Calculated properties

Q: What does SCAN give for TaGeSi (Fdd2) (+0.5% uniaxial strain along [100])?
A: The theoretical band-gap energy is 0.0 eV.
In the lab, unstrained TaGeSi (phase not stated) shows a band gap of 0 eV (metallic, no gap).

Q: What does PET-OMat-S+D3(BJ) (machine-learned potential) give for trigonal ordered In0.25Ga0.75Se (#156)?
A: The elastic stiffness constant C44 is 9.65 GPa and the ν_VRH is 0.253.

Q: What does r²SCAN give for orthorhombic barium lead titanium oxide BaPbTi2O6 (#38) (remark: doubtful: it includes the strain energy of another functional's geometry)?
A: The formation enthalpy is -3.0 eV per atom.

Q: What does MACE-MPA-0 (machine-learned potential) give for HfZr3O8 (C222)?
A: The shear modulus (VRH average) is 35.00 GPa, the VRH Young's modulus is 97.72 GPa, the ν_VRH is 0.396, the longitudinal wave speed c_L in a polycrystal is 6.120 km s⁻¹, the transverse sound velocity v_t of the polycrystalline aggregate is 2.542 km s⁻¹ and the Debye characteristic temperature from elastic data is 348.6 K.

Task: estimate the CHGNet 0.3.0 (machine-learned potential) result for monoclinic Mo-Nb-Al compound MoNbAl4 (#3).
Answer: cell volume per atom 16 A^3/atom

Q: What does GGA-PBE give for In6SbBi5 (Pmm2) (-1% biaxial strain in the (001) plane) (remark: doubtful)?
A: The near-Fermi-level density of states (DOS, window half-width ≈ 0.4 eV) is 0.280 states/eV per atom.

Q: What does r²SCAN give for orthorhombic platinum chromium oxide PtCr2O4 (#74)?
A: The max. atomic spin moment m_s is 3.680 Bohr magnetons.

Task: estimate the GFN1-xTB (tight binding) result for monoclinic ordered Sn0.25Ge0.375Si0.375 (#8) (+1.6% uniaxial strain along [001]).
Answer: E_strained − E_unstrained 1.555 meV/atom and σ_uniaxial (tensile > 0) 1.244 GPa

Task: estimate the GGA-PBE result for Zn2Ag3In3 (P-6m2).
Answer: density ρ 8.196 g cm⁻³, mean distance to the closest neighbouring atom 2.879 angstrom, lattice parameter along the a axis 6.435 angstrom, lattice parameter c 4.513 angstrom and mean Zn-site bond distance (CN = 12) 3.049 angstrom

Q: What does HSE06@PBE give for rhombohedral gallium aluminum nitride Ga5AlN6 (#146) (-0.5% uniaxial strain along [0001])?
A: The theoretical band-gap energy is 3.6 eV.

Task: estimate the GGA-PBE result for monoclinic indium scandium oxide InSc3O6 (#6) (at 2 GPa).
Answer: theoretical band-gap energy 2.8 eV

Task: estimate the MACE-MPA-0 (machine-learned potential) result for HfNbNO3 (P21).
Answer: formation enthalpy -2.7 eV per atom

Task: estimate the rev-vdW-DF2 result for Si3C2 (R3m) (-3% biaxial strain in the (0001) plane).
Answer: near-Fermi-level density of states (DOS, window half-width ≈ 0.2 eV) 0.119 states/eV per atom, E_strained − E_unstrained 17.40 meV/atom and mean in-plane stress σ_∥ (positive = tensile) -8.707 GPa

Q: What does GGA-PBEsol give for trigonal Cd2Zn2S3Se (#156)?
A: The electron band mass is 0.12 mₑ.

Q: What does DFT-LDA give for KI (Pm-3m) (+0.8% biaxial strain in the (110) plane)?
A: The cell volume per atom is 36 A^3/atom.
In experiments on unstrained KI (Fm-3m), the volume is 43.78 Å³/atom (diffraction).

Q: What does PET-OMat-S (machine-learned potential) give for tetragonal indium nickel oxide InNiO3 (#99) (remark: not the ground state)?
A: The lowest optical phonon frequency at Γ (imaginary shown as negative) is -201.2 cm-1.

Task: estimate the PET-MAD-S 1.6+D3(BJ) (machine-learned potential) result for a sheet of BiSbSe3 (+1.2% biaxial strain in its plane).
Answer: lowest optical phonon frequency at Γ (imaginary shown as negative) 41.71 cm-1

Q: What does rev-vdW-DF2 give for trigonal Cu3Fe3SSe5 (#156) (+3% biaxial strain in the (0001) plane)?
A: The lattice parameter along the a axis is 3.941 angstrom, the lattice parameter c is 17.69 angstrom, the density ρ is 5.481 g cm⁻³, the mean distance to the closest neighbouring atom is 2.358 angstrom, the shortest Se nearest-neighbour distance is 2.366 angstrom and the maximum distance from Se to its first-shell neighbors is 2.544 angstrom.

Task: estimate the GGA-PBEsol result for cubic ordered Sn0.5Si0.5O2 (#216).
Answer: lowest optical phonon frequency at Γ (imaginary shown as negative) -123.2 cm-1

Q: What does PBE+D3(BJ) give for trigonal ordered MoS1.5Se0.5 (#156) (+1.5% biaxial strain in the (0001) plane)?
A: The theoretical lowest direct bandgap is 1.159 eV.

Q: What does GGA-PBE give for trigonal ordered Mg0.5Cd0.5 (#156) (+4.5% biaxial strain in the (0001) plane)?
A: The lattice parameter along the a axis is 3.370 angstrom, the lattice parameter c is 14.32 angstrom, the density ρ is 4.837 g cm⁻³, the mean distance to the closest neighbouring atom is 3.054 angstrom, the shortest Mg nearest-neighbour distance is 3.052 angstrom and the maximum distance from Mg to its first-shell neighbors is 3.370 angstrom.

Q: What does r²SCAN give for ZrTa (Cmmm)?
A: The cell volume per atom is 20 A^3/atom.

Task: estimate the RPBE result for Al5InN4As2 (Cm) (+1.2% uniaxial strain along [001]).
Answer: near-Fermi-level density of states (DOS, window half-width ≈ 0.4 eV) 0.044 states/eV per atom

Q: What does GGA-PBEsol give for monoclinic Ta3NbN4O4 (#8) (+3% biaxial strain in the (001) plane)?
A: The hole eff. mass (directional harmonic avg.) is 1.934 mₑ, the E_strained − E_unstrained is 33.28 meV/atom and the mean in-plane stress σ_∥ (positive = tensile) is 12.87 GPa.

Q: What does GGA-PBEsol give for orthorhombic ordered Sn0.25Si0.75O2 (#65) (+2.4% uniaxial strain along [100])?
A: The theoretical lowest direct bandgap is 3.203 eV.

Task: estimate the PBE+D3(BJ) result for a sheet of magnesium tin bromide MgSnBr6.
Answer: ionization potential (IP) 6.9 eV

Task: estimate the DFT-LDA result for cubic perovskite caesium cadmium chloride (+2% biaxial strain in the (001) plane).
Answer: cell volume per atom 27 A^3/atom
Measurements on unstrained CsCdCl3 (Pm-3m) find a volume of 28.12 Å³/atom (diffraction).

Q: What does GGA-PBE give for trigonal WZrSe2Te2 (#156) (on the lattice of WMoSe2Te2)?
A: The near-Fermi-level density of states (DOS, window half-width ≈ 0.2 eV) is 0.482 states/eV per atom.

Task: estimate the rev-vdW-DF2 result for orthorhombic boron nitride (#42) (-1% uniaxial strain along [010]).
Answer: E_strained − E_unstrained 0.187 meV/atom and σ_uniaxial (tensile > 0) -0.381 GPa

Task: estimate the GGA-PBEsol result for rhombohedral cobalt iridium nickel silicide CoIrNi2Si8 (#166) (-1% uniaxial strain along [0001]).
Answer: mean lateral strain ε_lat 0.280 %

Task: estimate the GGA-PBEsol result for tetragonal potassium hexafluorobismuthate (#132) (at 4 GPa).
Answer: cell volume per atom 16 A^3/atom
In experiments on KBiF6 (P-4c2) at ambient pressure, the volume is 17.33 Å³/atom (diffraction).

Q: What does GGA-PBEsol give for Na2SnMoO6 (R-3) (remark: without LO-TO splitting)?
A: The highest phonon wavenumber at q = 0 (without LO–TO splitting) is 864 cm-1.